DFT results

With r2SCAN+rVV10, we obtain for RuPdZnPb (P4mm, tetragonal) (-0.8% biaxial strain in the (001) plane) a calculated energy gap of 0.0 eV. With GW (G0W0 from PBE), we obtain for orthorhombic barium titanium oxide (+3% biaxial strain in the (001) plane) a calculated energy gap of 3.6 eV. In the lab, unstrained BaTiO3 (P4mm) shows a band gap of 3.2 eV.